Calculated properties

We ran r2SCAN+rVV10 on In$_4$NAs$_3$ (P3m1, #156) (+1% uniaxial deformation along [0001]) and found that its calculated bandgap energy is 0.0 eV. We ran HSE06 on Sn$_2$PbTe$_3$ (C2/c, #15) and found that its calculated bandgap energy is 0.4 eV. We ran PBEsol on ReSTe (F-43m, #216) (remark: doubtful: the gap is so narrow that the bands may be crossed or inverted) and found that its calculated bandgap energy is 0.1 eV. When Pt3ZnPbSb (P2_1/m) is calculated with HSE06, the calculated bandgap energy is 0.0 eV. When Cu$_2$SiS$_3$ (Imm2, #44) is calculated with LMBJ, the calculated bandgap energy is 0.6 eV. Measurements on Cu2SiS3 (phase not stated) find a band gap of 2.56 eV. We ran B3PW91 on MgCd$_2$Hg$_2$Se$_5$ (C222$_1$, #20) and found that its calculated bandgap energy is 1.3 eV. We ran ωB97X on Cs$_2$CrOBr$_5$ (I4mm, #107) and found that its calculated bandgap energy is 6.3 eV. When Gd3S2F4 (I4/mmm) is calculated with WC, the calculated bandgap energy is 0.0 eV. We ran HSE06 on TlNbO$_4$ (P2/c, #13) and found that its calculated bandgap energy is 3.6 eV. When Ta$_4$CoCu$_3$Al$_4$ (Amm2, #38) (at 15 GPa) is calculated with PBEsol, the calculated bandgap energy is 0.0 eV. We ran r2SCAN+D3(BJ) on CuBi (Pmma, #51) (+1% equibiaxial strain in (001)) and found that its calculated bandgap energy is 0.0 eV. Measurements on unstrained CuBi (NiAs type, P63/mmc) find a band gap of 0 eV (a metal, no gap). We ran PBEsol on cobalt monogermanide (P6$_3$/mmc, #194) (P63/mmc symmetry prior to optimization) and found that its calculated bandgap energy is 0.0 eV. In experiments on CoGe (P213), the band gap is 0 eV (metallic, no gap). We ran DD-RSH-CAM on ordered In$_{0.4}$Ga$_{0.6}$P (Imm2, #44) (+1.6% equibiaxial strain in (100), other strain components zero) and found that its calculated bandgap energy is 1.6 eV. In experiments on In0.4Ga0.6P (alloy, F-43m), the optical gap is 1.85 eV (continuous film 3-3.5 nm thick on GaP(111), ion-implanted and annealed, light absorption edge extrapolation). When A15 Nb$_3$Si (+1.6% uniaxial deformation along [001]) is calculated with LDA, the calculated bandgap energy is 0.0 eV. Measurements on unstrained Nb3Si (Pm-3n) find a band gap of 0 eV (a metal, no gap). When Hf$_3$InP (Cmcm, #63) (+2.4% strain along the [010] axis, no transverse cell relaxation) is calculated with HISS, the calculated bandgap energy is 0.0 eV. When MoSnPtS$_6$ (P3m1, #156) is calculated with HSE06, the calculated bandgap energy is 0.0 eV. When TiNbC (P3m1) (P3m1 order with 25% unlike pairs) is calculated with HISS, the calculated bandgap energy is 0.0 eV. When SrFeN$_2$ (Cmce, #64) (+0.75% equibiaxial strain in (100)) is calculated with vdW-DF-cx, the calculated bandgap energy is 0.0 eV. We ran OFR2 on ordered YSe$_{0.8}$S$_{0.2}$ (I4/mmm, #139) (fixed La$_5$Se$_4$S cell) and found that its calculated bandgap energy is 0.0 eV. When CrAu$_5$ (Pm, #6) is calculated with HSEsol, the calculated bandgap energy is 0.0 eV. When CsMg$_2$Pb$_2$As$_3$ (Pmmm, #47) (fixed CsMg$_2$Cd$_2$As$_3$ cell) is calculated with HSE06, the calculated bandgap energy is 0.0 eV. We ran HSE06 on BaCu2O3 (Cmmm) (+0.5% biaxial strain in the (001) plane) and found that its calculated bandgap energy is 0.0 eV. We ran OFR2 on NbMoRu2Co2 (Cm) (-1.5% biaxial strain in the (001) plane) and found that its calculated bandgap energy is 0.0 eV. When Ni$_2$AlB$_2$ (Cmmm, #65) is calculated with LDA (VWN), the calculated bandgap energy is 0.0 eV.